compound & symmetry & method & result & observed \\
\hline
La4Pd3Zn & Pmm2 & r2SCAN & bare Drude plasma energy 3.32 eV; smallest eigenvalue of the unscreened plasma frequency tensor 2.62 eV; energy of the lowest-lying plasmon 11.06 eV; −ε′/ε″ (633 nm) 0.24; solar-weighted absorptance of an optically thick sample 42 %; luminous transmittance T_lum for a 10 nm thin film 35 % & - \\
Pd12In3Al & P4/mmm & r2SCAN & Bader volume averaged over Pd sites 16.6 Å3; Bader volume averaged over In sites 14.6 Å3; Bader volume averaged over Al sites 7.2 Å3 & - \\
Pt6NiFe & P4/mmm & r2SCAN & mean atoms-in-molecules (AIM) charge on Fe 1.05 e; mean atoms-in-molecules (AIM) charge on Ni 0.52 e; mean atoms-in-molecules (AIM) charge on Pt -0.26 e & - \\
PbIn2I8 & C2/m & r2SCAN+rVV10 shifted to the HSE06 gap & refractive index at 589 nm for light polarized along b 2.23; n at 589 nm along the indicatrix axis 22° from the crystallographic c axis 2.32; n (λ = 589 nm, E at 19° to a) 2.36 & - \\
LiRuSn4 & I4/mcm & r2SCAN & Li-site Vzz -0.20 ×10²¹ V/m²; Li quadrupolar asymmetry parameter ηQ 0.00; absolute value of eQV_zz/h at the lithium nucleus 0.190 MHz; highest Li NQR frequency 0.095 MHz; Ru-site Vzz 1.81 ×10²¹ V/m²; Ru quadrupolar asymmetry parameter ηQ 0.00 & - \\
SrAuGa & Imm2 & r2SCAN & Ga-site Vzz 0.91 ×10²¹ V/m²; Ga quadrupolar asymmetry parameter ηQ 0.06; absolute value of eQV_zz/h at the gallium nucleus 3.75 MHz; highest Ga NQR frequency 1.88 MHz & - \\
GaCu & C2/m & r2SCAN & plasma energy ħω_p 7.63 eV; rms band velocity at the Fermi level 12.5 ×10⁵ m/s; interconnect figure of merit ρλ 10.9 ×10⁻¹⁶ Ω m²; ωp,min 7.27 eV; plasma frequency along the direction where it is highest 7.98 eV; ρλ along the most favorable axis 10.2 ×10⁻¹⁶ Ω m² & - \\
C13H6S12 & P-1 & r2SCAN+rVV10 & volume per atom 14.9 Å^3/atom & volume = 15.35 Å³/atom (150 K, diffraction) \\
Zr3Rh4In & Pmma & r2SCAN & Bader volume averaged over Zr sites 13.2 Å3; Bader volume averaged over Rh sites 20.6 Å3; Bader volume averaged over In sites 17.0 Å3 & - \\
Ni2As & P4/nmm & r2SCAN & interband contribution to ε2 at 3 eV 11; interband contribution to ε2 at 5 eV 8.8 & - \\
MgRuSi & I4mm & r2SCAN & E_f -0.47 eV atom⁻¹ & - \\
Ce3NbO6Cl3 & P63/m & r2SCAN+U & elastic modulus c11 162 GPa; elastic modulus c12 73.1 GPa; elastic modulus c13 50.8 GPa; elastic modulus c33 235 GPa; elastic modulus c44 48.1 GPa & - \\